Benchmark for C10H7Br5O2 (Cc)

Volume: lab: 14.30 Å³/atom (90 K, diffraction) | calculated: r2SCAN+rVV10 13.83 Å³/atom